Simulation summary

compound  symmetry  functional  basal-plane ρ_e-ph at 300 K [μΩ·cm]  ρ_ph(300 K) along c [μΩ·cm]  λ  electron mean free path at 300 K [nm]  experimental value
MgPtPd₂  P4/mmm  r²SCAN  12.73  9.714  0.383  8.879  -
PdCoO₂ delafossite  -  PBEsol  2.956  445.8  0.053  48.27  resistivity = 3.05 μΩ cm (in the basal plane, 295 K, ion-beam-patterned bars), resistivity = 2100 μΩ cm (delafossite, along c, 298 K)